Calculated properties

Compound  Space group  System  Functional  Remark  Result  observed
orthorhombic LuScHfC2  No. 44  -  PBEsol  -  volume 15.6 Å³/atom  -
orthorhombic PtPd3  No. 65  -  HSE06  doubtful: it includes the strain energy of another functional's geometry  energy of formation -0.02 eV/atom  -
orthorhombic Cs2SnP2  No. 72  -  HSE06  -  lowest optical phonon at the zone centre (negative if imaginary) 35.51 cm⁻¹  -
orthorhombic AlBP2  No. 31  uniaxial strain ∥ [001]: +1.6%  r²SCAN  -  energy relative to the unstrained cell 2.720 meV/atom; uniaxial stress, positive in tension 3.518 GPa  -
orthorhombic In5NP3As  No. 44  uniaxial strain ∥ [100]: -3%  r²SCAN  -  longest distance from N to its first shell of neighbours 2.286 Å; mean transverse strain 0.924 %  -
rhombohedral ZnBi2Te  No. 160  -  optB86b-vdW+U  -  volume 33.7 Å³/atom  -
tetragonal Sn2Zn3Te5  No. 119  -  r²SCAN  without LO-TO splitting  top optical phonon 178 cm-1  -
trigonal LiLaYC3O9F  No. 156  -  SevenNet-l3i5 (machine-learned potential)  -  bulk modulus 92 GPa  -
MoCuNi2  I-4m2  -  PBEsol  -  resistivity times mean free path, ρλ (mean over directions) 10.05 10⁻¹⁶ Ω m²; resistivity times mean free path, ρλ (in the basal plane) 7.697 10⁻¹⁶ Ω m²; resistivity times mean free path, ρλ (along c) 25.78 10⁻¹⁶ Ω m²; Poisson's ratio (Hill average) 0.373; longitudinal speed of sound in a polycrystal 5.776 km/s; transverse speed of sound in a polycrystal 2.602 km/s  -
tetragonal ZrTiCu  No. 123  -  PBEsol  -  density of states within about 0.2 eV of the Fermi level 0.619 states/eV per atom; shear modulus (Hill average) 51.60 GPa; Young's modulus (Hill average) 136.1 GPa; elastic constant C11 195.2 GPa; elastic constant C12 71.57 GPa; elastic constant C13 109.2 GPa  -
W3TiN4  Pm  -  PET-MAD-S 1.6 (machine-learned potential)  -  volume 11.6 Å³/atom  -
WRu3  P4/mmm  -  r²SCAN  -  density of states within about 0.2 eV of the Fermi level 0.922 states/eV per atom; Drude plasma energy (mean over directions) 7.224 eV; Drude plasma energy (in the basal plane) 7.835 eV; Drude plasma energy (along c) 5.812 eV; resistivity times mean free path, ρλ (mean over directions) 5.885 10⁻¹⁶ Ω m²; resistivity times mean free path, ρλ (in the basal plane) 4.854 10⁻¹⁶ Ω m²  -
Heusler TiCu2Al  -  uniaxial strain ∥ [110]: -3%  PET-OMat-S (machine-learned potential)  -  energy relative to the unstrained cell 5.389 meV/atom; uniaxial stress, positive in tension -4.054 GPa  -
ZnSiN2  R3m  -  PBEsol  doubtful  mean electronic relative permittivity 6.029; long-wavelength refractive index (mean over directions) 2.455  ZnSiN2 (Pna21): refractive index = 2.18 (film, at 676.4 nm, in the basal plane, TM guided mode, assumed to be n_y)
hexagonal CsLaO2  No. 194  -  PBEsol  -  lowest optical phonon at the zone centre (negative if imaginary) 32.95 cm⁻¹  -
SnS2  Pnnm  on the lattice of PbS2  LDA  doubtful: the gap is so narrow that the bands may be crossed or inverted  calculated smallest direct gap 0.364 eV  unstrained SnS2 (P-3m1): smallest direct gap = 2.88 eV (optical measurement)
monoclinic InGa3N3As  No. 8  (010) in-plane biaxial strain of +1%  PBEsol  -  lowest optical phonon at the zone centre (negative if imaginary) 70.41 cm⁻¹  -
Pd3Zn  Pm-3m  -0.75% biaxial strain in the (001) plane  PBEsol  -  density of states within about 0.2 eV of the Fermi level 1.014 states/eV per atom; mean Fermi velocity 3.637 10⁵ m/s; energy relative to the unstrained cell 0.647 meV/atom; mean in-plane stress, positive in tension -0.975 GPa  -
rhombohedral TaNbMo3  No. 160  -  LDA (VWN)  -  density of states within about 0.2 eV of the Fermi level 0.543 states/eV per atom  -
monoclinic CsH2N  No. 8  (100) in-plane biaxial strain of +2%  r²SCAN  -  energy relative to the unstrained cell 0.962 meV/atom; mean in-plane stress, positive in tension 0.400 GPa  -
trigonal HfNb2Te6  No. 162  -  r2SCAN+D3(BJ)  -  lattice constant a 6.518 Å; lattice constant c 6.810 Å; density 7.488 g/cm³; mean distance to the nearest neighbour 2.816 Å  -
orthorhombic HfPdGeSi  No. 31  -  r2SCAN+D3(BJ)-ATM  -  energy of formation -0.43 eV/atom  -
monoclinic ordered Ta0.5Nb0.5Mo  No. 6  -  r²SCAN  -  electron-phonon coupling constant λ 0.353; electrons' mean free path at 300 K 11.34 nm  -
cubic CaMg2La  No. 225  -  r²SCAN  -  bulk modulus 31 GPa  -
Pb3CdSe2Te2  R3m  -  LDA  -  energy of formation -0.41 eV/atom  -
rhombohedral BaAgZn2  No. 160  -  PBEsol  without LO-TO splitting  top optical phonon 181 cm-1  -
orthorhombic TiNbWAg  No. 47  with the lattice vectors of TiNbWRu  HSE06  -  density of states within about 0.2 eV of the Fermi level 0.685 states/eV per atom; mean Fermi velocity 4.522 10⁵ m/s  -
GaAuBi2  R3m  -  vdW-DF3-opt1  -  energy of formation 0.18 eV/atom  -
rhombohedral MgLaPdAg  No. 160  -  r²SCAN  -  density of states within about 0.2 eV of the Fermi level 0.551 states/eV per atom; mean Fermi velocity 5.349 10⁵ m/s; Drude plasma energy (mean over directions) 4.562 eV; Drude plasma energy (in the basal plane) 5.152 eV; Drude plasma energy (along c) 3.056 eV; resistivity times mean free path, ρλ (mean over directions) 14.63 10⁻¹⁶ Ω m²  -
monoclinic Ca2PdPtH8  No. 12  -  PBEsol  doubtful  mean electron mass 0.26 m_e  -
rhombohedral CsSbTe2  No. 160  -  r2SCAN+D4  -  volume 39.4 Å³/atom  -
orthorhombic ScAgGa  No. 63  -  PET-OMat-S (machine-learned potential)  -  volume 18.8 Å³/atom  -